Simulation summary

CaIrAl$_{4}$Si$_{2}$ [P4/mmm, #123]; HSE06; stiffness matrix element C33: 189.0 GPa; stiffness matrix element C44: 63.70 GPa; Hill-averaged Poisson ratio: 0.263; longitudinal sound velocity v$_{l}$ (polycrystalline): 6.245 km s⁻¹; polycrystalline transverse sound velocity: 3.542 km s⁻¹; Debye temperature from elastic constants: 448.0 K
Ti$_{2}$CoSi [F$\bar{4}$3m, #216]; LDA; lowest optical phonon frequency at Γ (imaginary shown as negative): 199.2 cm⁻¹
LiNbO3 [P4mm]; r²SCAN (remark: without LO-TO splitting); maximum zone-center phonon frequency (no LO-TO splitting): 776 cm⁻¹ [measured: LiNbO3 (R-3): highest zone-centre phonon 738 cm⁻¹ (powder, Raman scattering)]
epsilon-InSe [P-6m2], -3% uniaxial strain along [0001]; r2SCAN+D3(BJ); calculated bandgap: 0.57 eV [measured: unstrained InSe (P-6m2): band gap 1.31 eV (4 K, near-band-edge photoluminescence peak)]
As$_{2}$OS$_{2}$ [Cmc2$_{1}$, #36]; MACE-MPA-0+D3(BJ) (machine-learned potential); mean atomic volume: 19.1 Å3/atom
MgGa$_{2}$Te$_{3}$Se [P1, #1]; r²SCAN; lowest optical phonon frequency at Γ (imaginary shown as negative): 60.55 cm⁻¹; mean clamped-ion dielectric constant: 7.201; long-wavelength refractive index n$_{∞}$ averaged over polarisation directions: 2.683
WZnAl$_{2}$ [I$\bar{4}$m2, #119], (001)-plane biaxial strain: -1%; PET-OMat-S (machine-learned potential); mean atomic volume: 14.6 Å3/atom
Al$_{2}$SnTe [I$\bar{4}$2d, #122]; EV93; hole effective mass (harmonic mean over directions): 0.353 m_e
Mg$_{2}$Sn$_{2}$Se$_{3}$Te [Cm, #8], (100)-plane biaxial strain: -1%; GLLB-SC; calculated lowest direct band-gap energy E$_{dir}$: 1.225 eV
Ga$_{3}$B$_{2}$P$_{5}$ [Imm2, #44]; vdW-DF3-opt1; calculated lowest direct band-gap energy E$_{dir}$: 0.864 eV
SiSSe [I2$_{1}$2$_{1}$2$_{1}$, #24]; HSE06; formation energy: -0.59 eV atom⁻¹
ScAg$_{2}$Ga [P4/mmm, #123]; TM; formation energy: -0.18 eV atom⁻¹
ZnTe [F$\bar{4}$3m, #216], +1.5% shear deformation between [001] and [110]; PBEsol (remark: doubtful); static dielectric constant: 11.4 [measured: unstrained ZnTe (F-43m): static permittivity 10.1]
HgCN$_{2}$ [P2$_{1}$/c, #14], +1.2% uniaxial strain parallel to [001]; rVV10; energy relative to the unstrained structure: 0.160 meV/atom; uniaxial normal stress (compression negative): 0.260 GPa
Ta$_{2}$VCrCo$_{2}$ [C2/m, #12]; optPBE-vdW; formation energy: -0.19 eV atom⁻¹
AlInW2O8 [P-3m1]; PET-OMat-S (machine-learned potential); compression modulus: 37 GPa
Nb$_{2}$Ga$_{5}$Pd [C222, #21]; PBEsol; formation energy: -0.37 eV atom⁻¹
MgCd$_{3}$Pt$_{4}$In$_{4}$ [P$\bar{4}$3m, #215]; PBEsol; mean atomic volume: 21.2 Å3/atom
LiScSTe [P3m1]; PBEsol (remark: doubtful); mean clamped-ion dielectric constant: 8.312; long-wavelength refractive index n$_{∞}$ averaged over polarisation directions: 2.883
B$_{3}$PAsSb [P3m1, #156]; r²SCAN (remark: without LO-TO splitting); maximum zone-center phonon frequency (no LO-TO splitting): 780 cm⁻¹
Mn [R$\bar{3}$m, #166]; r²SCAN; a: 2.457 Å; length of lattice vector c: 17.93 Å; density ρ: 8.755 g/cm³; mean NN distance: 2.443 Å; shortest center-to-vertex distance in the Mn coordination polyhedron: 2.443 Å; first-shell Mn bond distance (max.): 2.457 Å [measured: Mn (bcc): density 7.43 g/cm³ (293 K)]
Mo$_{3}$Al$_{2}$Si$_{4}$ [C2, #5]; revTPSS (remark: doubtful: it includes the strain energy of another functional's geometry); formation energy: -0.55 eV atom⁻¹
Cd2Hg3Se5 [R3m]; MACE-MPA-0 (machine-learned potential) (remark: without LO-TO splitting); maximum zone-center phonon frequency (no LO-TO splitting): 172 cm⁻¹
Mg2CdHgTe4 [P3m1], +1% biaxial strain in the (0001) plane; HSE06; calculated bandgap: 1.29 eV
Au$_{6}$Zn$_{2}$Cu [P$\bar{1}$, #2]; vdW-DF3-opt1; mean atomic volume: 15.9 Å3/atom
ZrCu$_{5}$P [P4/mmm, #123]; HSE06; mean atomic volume: 14.7 Å3/atom
Pt$_{3}$Mg [Pm$\bar{3}$m, #221]; PET-OMat-S (machine-learned potential); highest Gamma-point phonon wavenumber of the calculated cell: 274.8 cm⁻¹
β-Ge$_{3}$N$_{4}$; PBEsol; static dielectric constant: 10.2 [measured: Ge3N4 (amorphous): static permittivity 8 (film, vapor deposited, average over growth temperatures)]
LiAgHgSiSe3Te [P1]; HSE06; mean atomic volume: 26.4 Å3/atom
HfPt2S3Se3 [Cm]; vdW-DF3-opt2; electron effective mass: 0.40 m_e
HgNi [Pm$\bar{3}$m, #221]; WC; density of states N(E) averaged over approximately E$_{F}$ ± 0.2 eV: 0.623 states/eV per atom; ⟨v$_{F}$⟩: 5.276 10⁵ m/s
Pb2SnZnSe4 [Pm]; PBEsol; mean atomic volume: 30.0 Å3/atom